rhombohedral uranium hafnium nitride (UHfN2) (space group R-3m); DFT (r2SCAN); atomic volume: 13 Å³/atom
monoclinic K3Bi2 intermetallic (space group C2/c); r²SCAN+rVV10; ρ: 4.40 g/cm3; formation energy with respect to competing phases: 20 meV atom⁻¹; cohesive energy of the solid: 2.04 eV per atom; density of states at the Fermi level: 0.75 per eV per atom
monoclinic Fe3MgB8O16 (space group P2); r²SCAN+U; ΔE_f: -2.5 eV per atom
rhombohedral silicon carbide (space group R-3); DFT (PBE); net magnetization: 0.0 Bohr magnetons per atom
LaWN3 (space group C2/m); DFT (r2SCAN); ΔE_f: -1.1 eV per atom
orthorhombic Gd6NiAl2 intermetallic (space group Immm); DFT (r2SCAN); net magnetization: 0.0 Bohr magnetons per atom
orthorhombic barium cadmium arsenide (Ba2CdAs2) (space group Cmc21); hybrid DFT (HSE06); computed E_g^dir: 1.03 eV; ρ: 5.44 g/cm3; formation energy with respect to competing phases: -75 meV atom⁻¹
tetragonal Al3B2P5O20 (space group I-4); DFT (r2SCAN); ion-clamped dielectric constant (r²SCAN): 2.31
Au6SeS3 (space group P1); hybrid DFT (HSE06); computed E_gap: 2.5 eV
triclinic calcium chromium tungsten oxide (Ca2CrWO6) (space group P-1); r²SCAN+U; ρ: 5.98 g/cm3; formation energy with respect to competing phases: 41 meV atom⁻¹
YbCl2 (space group P63mc); r²SCAN+rVV10; ρ: 5.03 g/cm3; formation energy with respect to competing phases: 35 meV atom⁻¹; cohesive energy of the solid: 4.28 eV per atom; vs experimental value: YbCl2 (Pbca): density = 5.27 g/cm³
monoclinic lithium aluminum rhodium sulfide (Li2AlRhS4) (space group P2/c); DD-r²SCANH with spin-orbit coupling; computed E_gap: 2.7 eV
monoclinic lutetium yttrium oxide (LuYO3) (space group Cm), compare: mixture; DFT (PBE); equilibrium volume V_0 (GGA-PBE): 13.60 Å³/atom; PBE formation energy: -3.503 eV per atom
monoclinic Mn2FeSn intermetallic (space group P21/m); DFT (PBE); maximum atomic magnetic moment μ_max: 2.88 Bohr magnetons; spontaneous magnetization: 0.26 T; magnitude of the spin polarization at the Fermi level: 15 %; energetic preference for ferromagnetism over the lowest-lying alternative ordering: -13 meV per magnetic atom; vs experimental value: Mn2FeSn (alloy, P63/mmc): saturation moment per atom = 1.045 μB (5 K, neutron powder diffraction)
hexagonal sodium sulfide (space group P63/mmc); hybrid DFT (HSE06); computed E_g^dir: 2.80 eV
hexagonal Hg3AsSe4Cl (space group P63mc); rev-vdW-DF2; computed E_g^dir: 1.24 eV; computed SOC-corrected band gap: 0.96 eV
tetragonal CaB2S4 (space group I-4); DFT (r2SCAN); atomic volume: 18 Å³/atom
YCuMgTe3 (space group R3m); DFT (r2SCAN); atomic volume: 30 Å³/atom
Li5Ni2H13 (space group Cm); DFT (r2SCAN); ρ: 1.76 g/cm3; formation energy with respect to competing phases: 32 meV atom⁻¹; cohesive energy of the solid: 2.63 eV per atom
Na3Fe4O8 (space group C2/m); DFT (r2SCAN); atomic volume: 11 Å³/atom
tetragonal potassium magnesium bromide (K2MgBr4) (space group I4/mmm); DFT (r2SCAN); net magnetization: 0.0 Bohr magnetons per atom
trigonal VNaTeO6 (space group P3); DFT (r2SCAN); max. longitudinal piezoelectric e coefficient: 0.10 C/m²; largest longitudinal piezoelectric strain constant d_33*: 2.0 pC/N; highest longitudinal piezoelectric g coefficient: 15.3 mV m/N; maximum shear piezoelectric coefficient over all crystal orientations: 9.6 pC/N; hydrostatic piezoelectric charge coefficient: 0.4 pC/N; maximum piezoelectric coupling k² of a plate's thickness-extension mode: 0.1 %
trigonal lithium iron ruthenium iodide (LiFeRuI6) (space group P312); DFT (r2SCAN); atomic volume: 33 Å³/atom
HfMo2 (space group Fd-3m); DFT (r2SCAN); bulk modulus B_0: 205 GPa
C15 Ni2Ca; DFT (PBE); ΔE_f: -0.2 eV per atom
hexagonal LaRh2Ga intermetallic (space group P63/mmc); DFT (r2SCAN); atomic volume: 19 Å³/atom
tetragonal HoPt4Au2Hg intermetallic (space group I4/mmm); vdW-DF3-opt2; atomic volume: 17 Å³/atom
hexagonal Li2OsIr3 intermetallic (space group P63/mmc); DFT (r2SCAN); ΔE_f: -0.1 eV per atom
orthorhombic titanium iron boride (Ti4FeB6) (space group Cmmm); DFT (r2SCAN); atomic volume: 9 Å³/atom
orthorhombic YNiAl2 intermetallic (space group Cmcm); DFT (r2SCAN); bulk modulus B_0: 97 GPa
hexagonal AcBeGa intermetallic (space group P63/mmc); DFT (r2SCAN); ρ: 7.07 g/cm3; formation energy with respect to competing phases: 138 meV atom⁻¹; cohesive energy of the solid: 3.68 eV per atom; density of states at the Fermi level: 0.82 per eV per atom
tetragonal manganese thorium nitride (Mn2Th3N6) (space group I4/mmm); DFT (r2SCAN); atomic volume: 13 Å³/atom